Simulation summary

## Cs4RuC6N6 in C2/m
r²SCAN+rVV10 results
cell volume per atom: 24.4 Å³/atom

## Sc4CO3 in R-3m
r2SCAN results
net magnetization: 0.00 μ_B/atom

## stannite Cu2CdSiTe4 in I-42m, temperature: 300
r2SCAN results
phonon thermal conductivity along the c axis at 300 K from r2SCAN Boltzmann transport calculations: 4.27 W/m-K

## GaKO2 in Pna21
r2SCAN results
static εr: 8.0

## AuNaSb2 in Pna21
HSE06 results
cell volume per atom: 26.9 Å³/atom

## Sc2MgO4 in Fd-3m, temperature: 300, grain: 1000
r2SCAN results
phonon thermal conductivity along the c axis at 300 K from r2SCAN Boltzmann transport calculations: 23.01 W/m-K

## schafarzikite-type ZnSb2O4, (100) surface
r²SCAN+rVV10 results
E_surf: 0.59 J m-2

## Ta6C5 in R-3m
r²SCAN+D4 results
cell volume per atom: 11.8 Å³/atom

## InLa4O3 in P63/mmc, (10-15) surface
r2SCAN results
E_surf: 0.86 J m-2

## CaHf2N3 in C2/m
r2SCAN results
bulk modulus: 215 GPa

## MoS2 in P-6m2
HSE06+D3 results
cell volume per atom: 18.3 Å³/atom
lab value: MoS2 (R3m): volume 17.73 Å³/atom (diffraction)

## Al2MgO4 in Imma
r²SCANh results
theoretical smallest direct gap: 6.64 eV
ρ: 3.67 g cm⁻³
formation energy with respect to competing phases: 41 meV per atom
lab value: Al2MgO4 (cubic, Fd-3m): density 3.59 g/cm³ (theoretical density)

## Ir3Sm5 in P4/ncc, (301) surface
r2SCAN results
remark: perhaps lowered by a distortion
E_surf: 1.16 J m-2

## Sc2H2S in P-3m1, spin-orbit: if heavy
anisotropic Eliashberg theory in r²SCAN results
Tc (anisotropic Eliashberg, r2SCAN, any SOC correction included): 0.0 K

## Zr3Y4O12 in P-1
r2SCAN results
ρ: 5.41 g cm⁻³
formation energy with respect to competing phases: -13 meV per atom
E_coh: 7.39 eV/atom

## WTaTlO6 in Ima2, temperature: 300
Boltzmann equation in r²SCAN results
average κL at 300 K (BTE, r2SCAN): 1.63 W/m-K
r2SCAN BTE phonon thermal conductivity κph in the direction of poorest heat conduction at 300 K: 1.48 W/m-K
highest-to-lowest directional ratio of lattice thermal conductivity κl at 300 K obtained by solving the BTE with r2SCAN force constants: 1.25
r2SCAN average phonon linewidth-to-frequency ratio at 300 K: 6.4 %
proportion of κL due to wave-like phonon tunnelling at 300 K (Boltzmann equation, r2SCAN): 30.30 %